According to HSE06, zincblende aluminium nitride has a frequency of the highest optical mode at Γ calculated with the HSE06 hybrid functional, neglecting LO–TO splitting of 665 cm^-1, a dS/dΩ of the strongest Raman line with ω > 50 cm⁻¹ (HSE06) of 48.6 10⁻⁹ per cm and steradian, a HSE06 Raman efficiency summed over all non-longitudinal modes above 50 cm⁻¹ of 48.6 10⁻⁹ per cm and steradian, a strongest-peak-to-total Raman area ratio A$_{peak}$/A$_{total}$ (HSE06) of 100 % and a HSE06 Raman shift of the most intense line of 665 cm^-1. In the lab, AlN (F-43m) shows a highest zone-centre phonon of 646 cm⁻¹ (film, infrared spectroscopic ellipsometry). According to HSE06, vanadium(II) sulfide (VS) (P6$_3$/mmc, No. 194) has a frequency of the highest optical mode at Γ calculated with the HSE06 hybrid functional, neglecting LO–TO splitting of 350 cm^-1, an integrated molar absorption coefficient of the strongest IR line at the HSE06 level of 174 km/mol per formula unit, a total IR intensity per unit volume (HSE06) of 10.61 km/mol per Å³ and a HSE06 IR intensity ratio I$_{max}$/ΣI of 51 %. According to HSE06, zincblende SnSi has a frequency of the highest optical mode at Γ calculated with the HSE06 hybrid functional, neglecting LO–TO splitting of 356 cm^-1, an integrated molar absorption coefficient of the strongest IR line at the HSE06 level of 101 km/mol per formula unit, a total IR intensity per unit volume (HSE06) of 1.87 km/mol per Å³, a HSE06 IR intensity ratio I$_{max}$/ΣI of 100 % and a HSE06 frequency of the most intense IR mode of 356 cm^-1. At the HSE06 level, Ni$_6$GeO$_8$ (Fm-3m, No. 225) shows a frequency of the highest optical mode at Γ calculated with the HSE06 hybrid functional, neglecting LO–TO splitting of 636 cm^-1, an integrated molar absorption coefficient of the strongest IR line at the HSE06 level of 4683 km/mol per formula unit, a total IR intensity per unit volume (HSE06) of 57.87 km/mol per Å³, a HSE06 IR intensity ratio I$_{max}$/ΣI of 56 % and a HSE06 frequency of the most intense IR mode of 415 cm^-1.